DFT results

When Zr2CN (P4/mmm) (uniaxial strain ∥ [100]: +2.25%) is calculated with r²SCAN, the theoretical energy band gap is 0.0 eV.
We ran HSE06+D3(BJ)-ATM on In2Al5AsSb4P2 (Cm) (+1% uniaxial strain along [100]) and found that its theoretical energy band gap is 1.2 eV.
When HfTi2W3N6 (P3m1) ((0001) in-plane biaxial strain of +2%, no out-of-plane cell relaxation) is calculated with PBEsol, the theoretical energy band gap is 0.0 eV.
When Hf2CN (Pm) (+2.4% shear deformation between [001] and [100]) is calculated with PBE, the theoretical energy band gap is 0.0 eV.
We ran PBE on TiSi3C4 (P3m1) and found that its theoretical energy band gap is 1.0 eV.
We ran LDA on Ag2MnSnS4 (I-42m) and found that its theoretical energy band gap is 0.0 eV. As measured, Ag2MnSnS4 (monoclinic) has a band gap of 2.0 eV.
We ran GW (G₀W₀@PBEsol) on Al4P3As (Pm) and found that its theoretical energy band gap is 2.5 eV.
When lead hafnate (P4mm) is calculated with PBE, the theoretical energy band gap is 2.3 eV. Measurements on PbHfO3 (perovskite, Pbam) find a band gap of 3.4 eV (optical measurement).
When B6N5P (R32) is calculated with HSE06@PBE, the theoretical energy band gap is 2.6 eV.
When NbSTe (P-6m2) (on the lattice of TiSTe) is calculated with HSE06, the theoretical energy band gap is 0.0 eV.
When boron nitride (P-6m2) (uniaxial strain ∥ [11-20]: -1.5%) is calculated with HSE06@PBE, the theoretical energy band gap is 5.6 eV. Experiment gives unstrained BN (P-6m2) an optical gap of 6.04 eV (deep-UV cryogenic micro-photoluminescence of the exciton).
When Al2NbSbO8 (Cm) is calculated with r²SCAN, the theoretical energy band gap is 3.8 eV.